First-principles data

According to optB88-vdW, ZrMoP2 (Imm2) (+0.5% uniaxial strain along [001]) has a volume of 16.7 Å^3/atom.
Experimentally, AlN (P63mc) has a volume of 10.43 Å³/atom (diffraction). At the MACE-MPA-0 (machine-learned potential) level, layered hexagonal AlN (P63/mmc) (started as P63/mmc) shows a volume of 9.9 Å^3/atom.